First-principles data

Sc2InAlGaN5 (space group Cm), -1.5% biaxial strain in the (001) plane
functional: DFT (LDA)
calculated band gap: 1.60 eV

MgO6Sn5 (space group Cm, no. 8), at a pressure of 10 GPa
functional: MACE-MPA-0+D3(BJ) (machine-learned potential)
volume: 15.0 Å³/atom

AsB4N3 (space group P-6m2, no. 187)
functional: PBE+D3(BJ)
formation energy: 0.23 eV/atom

Co (space group Fm-3m)
functional: DFT-PBEsol
volume: 10.4 Å³/atom
observed: volume 11.13 Å³/atom (diffraction)

O3-NaRhO2 (space group R-3m), -1.5% biaxial strain in the (0001) plane
functional: DFT-PBEsol
strain normal to the (0001) plane: 1.428 %

HgMgTe4Zn2 (space group P-4m2, no. 115), -2.25% uniaxial strain parallel to [100]
functional: PBE+D3
volume: 31.9 Å³/atom

Li2NbPO6 (space group R3)
functional: DFT-PBE
calculated band gap: 3.15 eV

B2 AgZn, applied [001]–[110] shear of +2.25%
functional: r2SCAN+D3(BJ)
density of states within about 0.2 eV of the Fermi level: 0.230 states/eV per atom
mean Fermi velocity: 14.82 10⁵ m/s
energy relative to the unstrained cell: 1.260 meV/atom
shear stress: 1.413 GPa

OZn
functional: HSE06@PBE
calculated band gap: 2.57 eV
observed: band gap 3.37 eV (powder, 10 K, photoluminescence)

Heusler CuRh2Sn, (001) biaxial strain, ε∥ = +3.6%, ε⊥ = 0
functional: DFT-PBEsol
density of states within about 0.2 eV of the Fermi level: 0.415 states/eV per atom
mean Fermi velocity: 4.924 10⁵ m/s
energy relative to the unstrained cell: 44.70 meV/atom
mean in-plane stress, positive in tension: 12.74 GPa

ZrMoN2 (space group P-3m1), -1% uniaxial strain along [1-100]
functional: DFT-PBE
volume: 11.1 Å³/atom

C6Nb3Si2Zr (space group P3m1, no. 156)
functional: DFT (LDA)
remark: doubtful: it includes the strain energy of another functional's geometry
formation energy: 0.03 eV/atom

MoNb3S2Se6 (space group P3m1, no. 156)
functional: GFN1-xTB (tight binding)
remark: doubtful: it relaxed to a cell whose proportions differ from the given one's by over 8%
lowest optical phonon at the zone centre (negative if imaginary): -34.29 cm⁻¹

NiPdSi2 (space group Pmn2_1, no. 31)
functional: SCAN
density of states within about 0.2 eV of the Fermi level: 0.250 states/eV per atom

Co3NiRuSi10 (space group Cm, no. 8), at a pressure of 12 GPa
functional: DFT-r2SCAN
lattice constant a: 12.38 Å
lattice constant b: 3.695 Å
lattice constant c: 9.180 Å
density: 5.542 g/cm³
mean distance to the nearest neighbour: 2.262 Å
shortest distance from Si to its first shell of neighbours: 2.237 Å

rhombohedral BaTiO3 (space group R3m), -0.8% biaxial strain in the (10-10) plane
functional: DFT-PBE
energy relative to the unstrained cell: 0.985 meV/atom
mean in-plane stress, positive in tension: -1.321 GPa